Simulation summary

| Formula | Symmetry | System | Method | Remark | V/N [Å³/atom] | lab value |
|---|---|---|---|---|---|---|
| rhombohedral RbRhSe2 | R-3m | - | r²SCAN | - | 24.1 | - |
| monoclinic In2ZnSnN4 | Pm | - | SCAN+rVV10 | - | 14.5 | - |
| rhombohedral LuFeO3 | R-3c | - | r²SCAN | - | 11.1 | LuFeO3 (Pnma): volume 10.94 Å³/atom (diffraction) |
| cubic ZrRu2Si | Fm-3m | at a pressure of 6 GPa | r²SCAN | - | 14.4 | - |
| YSi2 | P6/mmm | - | PBEsol | - | 18.6 | volume 17.71 Å³/atom (diffraction) |
| rhombohedral CsYIn2I6 | R3 | - | LDA | - | 43.9 | - |
| orthorhombic RbCsO6 | Cmmm | - | HSE06 | - | 20.7 | - |
| monoclinic Al2PSb | Cm | - | r²SCAN | - | 24.6 | - |
| trigonal Hf2Zr2S3Se5 | P3m1 | +3% isotropic strain within the (0001) plane | rev-vdW-DF2 | - | 25.0 | - |
| tetragonal W2IrCo | I4/mmm | - | r²SCAN | - | 13.9 | - |
| LaOsSi3 | I4mm | - | PBEsol | - | 17.9 | - |
| tetragonal RuAu | P4/nmm | - | HSE06 | - | 15.5 | - |
| orthorhombic VCo | Cmmm | - | SevenNet-l3i5 (machine-learned potential) | doubtful: it relaxed to a cell whose proportions differ from the given one's by over 8% | 11.6 | - |
| tetragonal AlBN2 | P-4m2 | +2% isotropic strain within the (001) plane | PBEsol | - | 8.2 | - |
| orthorhombic RbK2H3 | Immm | - | PET-MAD-S 1.6 (machine-learned potential) | - | 25.1 | - |
| tetragonal K2Mg2SbBi | P4mm | - | vdW-DF | - | 34.5 | - |
| rhombohedral Sc2In2YN5 | R3m | - | r2SCAN+D3(BJ)-ATM | - | 12.4 | - |
| tetragonal Ta2Nb2Co | I4/mmm | - | r²SCAN | - | 16.3 | - |
| cubic MgRuPdIn | F-43m | - | WC | - | 16.1 | - |
| orthorhombic Al2S2Se | Imm2 | - | BEEF-vdW | - | 23.5 | - |
| hexagonal BiTeF | P6_3mc | - | r²SCAN | - | 27.9 | - |
| cubic cadmium(II) selenide | F-43m | -3% isotropic strain within the (110) plane | B3PW91 | - | 28.3 | unstrained CdSe (P63mc): volume 28.05 Å³/atom (diffraction) |
| Ta2V2W3 | R-3m | - | LDA | - | 15.1 | - |
| cubic TiMnRhPb | F-43m | - | LDA | - | 14.8 | - |
| rhombohedral W3N2 | R-3m | - | HSE06 | - | 11.1 | - |
| orthorhombic SrCuH3 | Cmc2_1 | - | mBEEF | - | 12.8 | - |
| trigonal ZrWS3Te | P3m1 | - | optB88-vdW | - | 22.5 | - |
| monoclinic TiSn2S2Se4 | C2/m | - | rVV10 | - | 24.6 | - |
| orthorhombic Sr2Ni2Si5Ge | Amm2 | at a pressure of 6 GPa | PBEsol | - | 16.1 | - |
| rhombohedral silver(I) hexafluoroantimonate (AgSbF6) | R-3 | - | r²SCAN | doubtful: it relaxed to a cell whose proportions differ from the given one's by over 8% | 15.8 | AgSbF6 (Ia-3): volume 14.70 Å³/atom (diffraction) |
| tetragonal HfZrNb2Ge2 | I4mm | - | r2SCAN+SOC | - | 18.4 | - |
| monoclinic MoSnPtS6 | Cm | - | rVV10 | - | 21.1 | - |